{"compound": "LiSr2AgO4 (lithium strontium silver oxide)", "space_group": "P4/mmm, tetragonal", "system": "uniaxial strain ε = -3% along [001]", "method": "HSEsol", "computed band gap Eg [eV]": 2.43}
{"compound": "Mg4ZnCdSe6 (magnesium zinc cadmium selenide)", "space_group": "C2/m, monoclinic", "method": "vdW-DF2", "computed band gap Eg [eV]": 1.09}
{"compound": "LuGeNO2", "space_group": "Imma, orthorhombic", "method": "HSE06 hybrid DFT", "computed band gap Eg [eV]": 2.95}
{"compound": "ordered CdS0.2Te0.8", "space_group": "R3m, rhombohedral", "method": "rVV10", "remark": "doubtful: the gap is so narrow that the bands may be crossed or inverted", "computed band gap Eg [eV]": 0.02}
{"compound": "Tl2PdHgCl6", "space_group": "C2/m", "method": "B3PW91", "computed band gap Eg [eV]": 3.19}
{"compound": "Ti2PdNiZn2In2", "space_group": "P-4m2, tetragonal", "method": "vdW-DF-cx", "computed band gap Eg [eV]": 0.00}
{"compound": "CASN (CaAlSiN3)", "space_group": "P2_1, monoclinic", "method": "HSE06 hybrid DFT", "computed band gap Eg [eV]": 4.75, "measured": "CaAlSiN3 (orthorhombic, Cmc21): band gap 4.91 eV"}
{"compound": "In5P3As2", "space_group": "I-4m2", "method": "HSE06 hybrid DFT", "computed band gap Eg [eV]": 0.94, "measured": "In5P3As2 (alloy, F-43m): band gap 0.93 eV (film, 4 K, photoluminescence)"}